MACE-MPA-0 (machine-learned potential) run on KNa2CuO2 in I4mm finished: C44 = 0.94 GPa, isotropic Poisson ratio (VRH) = 0.403
r2SCAN+rVV10 run on rhombohedral graphite (C) in R-3m, started as R-3m (form 1) finished: C44 = 5.22 GPa, isotropic Poisson ratio (VRH) = 0.205; vs measured: C (Fd-3m): Poisson's ratio 0.069 (isotropic average of measured elastic constants)
DFT (PBE) run on BaZnSbF in P4/nmm, in the BaZnAsF lattice finished: C44 = 14.68 GPa, isotropic Poisson ratio (VRH) = 0.366, polycrystalline longitudinal sound velocity = 3.854 km/s, shear sound speed (polycrystalline) = 1.772 km/s, θD from the mean sound velocity = 212.4 K
PET-OMat-S (machine-learned potential) run on Ti2Fe3Ga in P63/mmc finished: C44 = 42.87 GPa, isotropic Poisson ratio (VRH) = 0.313, polycrystalline longitudinal sound velocity = 6.022 km/s, shear sound speed (polycrystalline) = 3.141 km/s, θD from the mean sound velocity = 442.4 K
PET-OMat-S (machine-learned potential) run on Fe6SnGeC2 in P4/mmm finished: C44 = 89.99 GPa
PET-OMat-S (machine-learned potential) run on chalcopyrite LiInTe2 finished: C44 = 12.57 GPa, isotropic Poisson ratio (VRH) = 0.327, polycrystalline longitudinal sound velocity = 2.742 km/s, shear sound speed (polycrystalline) = 1.389 km/s, θD from the mean sound velocity = 142.9 K
r2SCAN meta-GGA run on zinc-blende SnC finished: C44 = 124.1 GPa, isotropic Poisson ratio (VRH) = 0.223, Vickers hardness HV from an empirical formula = 13.98 GPa, polycrystalline longitudinal sound velocity = 6.212 km/s, shear sound speed (polycrystalline) = 3.707 km/s, θD from the mean sound velocity = 483.7 K
DFT (PBEsol) run on In2GaAs3 in I-4m2 finished: C44 = 39.59 GPa, isotropic Poisson ratio (VRH) = 0.282, Vickers hardness HV from an empirical formula = 4.568 GPa, polycrystalline longitudinal sound velocity = 4.252 km/s, shear sound speed (polycrystalline) = 2.343 km/s, θD from the mean sound velocity = 261.3 K
PET-OMAD-S (machine-learned potential) run on ordered Zr0.5Ti0.5C in P4/mmm finished: C44 = 115.5 GPa, isotropic Poisson ratio (VRH) = 0.233, polycrystalline longitudinal sound velocity = 8.379 km/s, shear sound speed (polycrystalline) = 4.943 km/s, θD from the mean sound velocity = 724.3 K
PET-MAD-S 1.6 (machine-learned potential) run on GeSi4C5 in P3m1 finished: C44 = 146.8 GPa
PET-OMat-S (machine-learned potential) run on MgCd2ZnSe4 in I-4 finished: C44 = 25.38 GPa, isotropic Poisson ratio (VRH) = 0.325, polycrystalline longitudinal sound velocity = 3.869 km/s, shear sound speed (polycrystalline) = 1.968 km/s, θD from the mean sound velocity = 217.7 K
SevenNet-l3i5 (machine-learned potential) run on CoAgCu2 in R3m finished: C44 = 31.50 GPa, isotropic Poisson ratio (VRH) = 0.362, polycrystalline longitudinal sound velocity = 4.611 km/s, shear sound speed (polycrystalline) = 2.144 km/s, θD from the mean sound velocity = 302.9 K